Simulation summary

C16H12BrFO2S [P-1, No. 2]
functional: HSE06
computed smallest direct gap: 4.49 eV
computed band gap in the presence of spin-orbit coupling: 4.41 eV

RbKCl2F2 [I4mm]
functional: HSE06
computed smallest direct gap: 4.56 eV
computed band gap in the presence of spin-orbit coupling: 4.48 eV

Co3Ca2O8 [P63mc, No. 186]
functional: HSE06
computed smallest direct gap: 2.15 eV

Cs3GeSe3 [C2/c, No. 15]
functional: HSE06
computed smallest direct gap: 2.57 eV
computed band gap in the presence of spin-orbit coupling: 2.54 eV

Ca2Rb3Br7 [I4/mmm, No. 139]
functional: HSE06
computed smallest direct gap: 5.56 eV
computed band gap in the presence of spin-orbit coupling: 5.27 eV

lithium lanthanum tetraphosphate (LiLaP4O12) [C2/c, No. 15]
functional: HSE06
computed smallest direct gap: 8.13 eV
computed band gap in the presence of spin-orbit coupling: 8.06 eV

PuMnRa2O6 [Fmmm, No. 69]
functional: HSE06
computed smallest direct gap: 2.89 eV

HgTeCl [C2/m, No. 12]
functional: HSE06
computed smallest direct gap: 1.55 eV
computed band gap in the presence of spin-orbit coupling: 1.24 eV
computed min. direct gap (incl. SOC): 1.53 eV

MgPb2SrCl8 [P2/m, No. 10]
functional: HSE06
computed smallest direct gap: 4.64 eV
computed band gap in the presence of spin-orbit coupling: 3.95 eV
computed min. direct gap (incl. SOC): 3.95 eV

Rb2UCl5F [Cm]
functional: HSE06
computed smallest direct gap: 3.42 eV

V2CrO7 [Pa-3, No. 205]
functional: HSE06
computed smallest direct gap: 2.01 eV

K5CuAs2 [R-3m]
functional: HSE06
computed smallest direct gap: 1.62 eV
computed band gap in the presence of spin-orbit coupling: 1.39 eV

thallium tantalum selenide (Tl3TaSe4) [I-43m, No. 217]
functional: HSE06
computed smallest direct gap: 2.78 eV
computed band gap in the presence of spin-orbit coupling: 2.35 eV
computed min. direct gap (incl. SOC): 2.46 eV

AgPb2TeO6 [R3]
functional: HSE06
computed smallest direct gap: 0.60 eV

CrBeDy3S7 [P63, No. 173]
functional: HSE06
remark: 4f levels left out
computed smallest direct gap: 2.11 eV

PaTm3Cs3S8 [R-3m, No. 166]
functional: HSE06
remark: 4f levels left out
computed smallest direct gap: 1.72 eV

MoAgCsBr6 [C2, No. 5]
functional: HSE06
computed smallest direct gap: 0.82 eV

Ac2O2Se [P-3m1, No. 164]
functional: HSE06
computed smallest direct gap: 3.43 eV
computed band gap in the presence of spin-orbit coupling: 3.14 eV
computed min. direct gap (incl. SOC): 3.27 eV

LaFe2SnO6 [P1]
functional: r²SCAN+U
computed smallest direct gap: 2.04 eV
computed band gap in the presence of spin-orbit coupling: 1.27 eV

Au2P7 [C2/m, No. 12]
functional: HSE06
computed smallest direct gap: 1.02 eV
computed band gap in the presence of spin-orbit coupling: 0.98 eV
computed min. direct gap (incl. SOC): 0.98 eV

Sr2FrAtO6 [R3, No. 146]
functional: r2SCAN
computed smallest direct gap: 1.75 eV
computed band gap in the presence of spin-orbit coupling: 1.74 eV
computed min. direct gap (incl. SOC): 1.79 eV

Eu2BrClF2 [P4mm, No. 99]
functional: HSE06
computed smallest direct gap: 3.23 eV

MoKCl5 [C2/c, No. 15]
functional: HSE06
computed smallest direct gap: 1.72 eV

V2SnTl3F9 [P-3m1, No. 164]
functional: HSE06
computed smallest direct gap: 2.04 eV
computed band gap in the presence of spin-orbit coupling: 1.79 eV

CeKSiS4 [P21, No. 4]
functional: HSE06
computed smallest direct gap: 3.53 eV
lab value: band gap = 2.68 eV (powder, diffuse reflectance)

NaAs [P212121, No. 19]
functional: HSE06
computed smallest direct gap: 1.21 eV
computed band gap in the presence of spin-orbit coupling: 1.13 eV

Ti6Bi7BaO24 [P1, No. 1]
functional: HSE06
computed smallest direct gap: 1.16 eV
computed band gap in the presence of spin-orbit coupling: 0.87 eV

BaCuO2 [Cmcm]
functional: HSE06
computed smallest direct gap: 3.11 eV

CuLuCaSeS2 [Cmcm, No. 63]
functional: r2SCAN
computed smallest direct gap: 1.54 eV

CoFe3V2P6O24 [P1, No. 1]
functional: HSE06
computed smallest direct gap: 2.75 eV

VBrCl [P3m1]
functional: HSE06
computed smallest direct gap: 4.20 eV

CsB5O8 [P21/c]
functional: HSE06
computed smallest direct gap: 7.81 eV
computed band gap in the presence of spin-orbit coupling: 7.81 eV